Compound  Space group  Case  experimental value  Theory  Remark  Result
TiZr4HfN6  Cm, No. 8  -1.2% (100) biaxial strain  -  optB88-vdW  -  calculated E_g 0.0 eV
TiB  Pnma, No. 62  +1.6% (001) biaxial strain  -  optB88-vdW  -  near-Fermi-level density of states (DOS, window half-width ≈ 0.2 eV) 0.511 states/eV per atom
δ-WN  P-6m2  -  volume 10.23 Å³/atom (diffraction)  GGA-PBEsol  -  volume per atom 10 Å³ per atom
BeCdSeTe  P3m1, No. 156  -  -  PET-OMat-S (machine-learned potential)  without LO-TO splitting  highest phonon wavenumber at q = 0 (without LO–TO splitting) 490 cm^-1
Hf2ZrTiO8  Pm  -3% biaxial strain in the (001) plane  -  MACE-MPA-0 (machine-learned potential)  -  strain energy 10.76 meV per atom; average in-plane normal stress (+ tensile, − compressive) -5.185 GPa
SnHfSe3Te  P3m1, No. 156  -  -  r2SCAN+rVV10  doubtful: it includes the strain energy of another functional's geometry  formation energy from the elements -0.9 eV per atom
YbBaPI  R3m, No. 160  -  -  HSE  4f levels left out  calculated lowest direct bandgap 2.223 eV
Sc2InBN4  P3m1, No. 156  -  -  GGA-PBE  without LO-TO splitting  highest phonon wavenumber at q = 0 (without LO–TO splitting) 1201 cm^-1